EAM (force field) predicts that D022 Pd3Ta (I4/mmm, tetragonal) (+0.8% uniaxial strain parallel to [100]) has a volume of 15.7 Å³ per atom. As measured, unstrained Pd3Ta (I4/mmm) has a volume of 15.01 Å³/atom (diffraction). LDA gives Na3GaI4 (I4/mmm) (+1.5% uniaxial strain along [110]) a calculated band gap of 2.06 eV. WC gives infinite-layer CuCaO2 a volume of 11.5 Å³ per atom. HSE06 gives AuAgCl6 (P312) (+1.5% biaxial strain in the (0001) plane) a calculated smallest direct gap of 1.397 eV, an energy relative to the unstrained cell of 0.863 meV/atom and a mean in-plane stress, positive in tension of 0.461 GPa. PBEsol predicts that VPbZnMgO6 (R3, rhombohedral) has a density of states within about 0.2 eV of the Fermi level of 0.375 states/eV per atom. PBEsol+DMFT predicts that WRu4NiAl2 (R-3m) (-2.4% biaxial strain in the (10-10) plane) has a largest lasting moment of a d shell in the paramagnet of 0.218 μB, a largest instantaneous moment of a d shell of 1.460 μB and a mass enhancement of the quasiparticles of 1.331. PBEsol predicts that SnAg2Pd3 (Cmmm, orthorhombic) has a density of states within about 0.2 eV of the Fermi level of 0.279 states/eV per atom, a shear modulus (Hill average) of 50.80 GPa, a Young's modulus (Hill average) of 137.2 GPa, a Poisson's ratio (Hill average) of 0.350, a longitudinal speed of sound in a polycrystal of 4.421 km/s and a transverse speed of sound in a polycrystal of 2.123 km/s. HSE06 gives Zr2NbSb (P4/mmm) (remark: doubtful: it includes the strain energy of another functional's geometry) a formation energy of -0.49 eV per atom. WC predicts that HfScN (P-6m2, hexagonal) (10 GPa) has a density of states within about 0.2 eV of the Fermi level of 0.365 states/eV per atom. PET-MAD-S 1.6 (machine-learned potential) gives HfSiC2 (P-4m2, tetragonal) a volume of 12.9 Å³ per atom. optB88-vdW gives Ca3AsClBr2 (P4/mmm, tetragonal) a calculated band gap of 1.71 eV. HISS predicts that NiCo2Fe (I-4m2, tetragonal) (+0.8% equibiaxial strain in (001)) has a calculated band gap of 0.00 eV.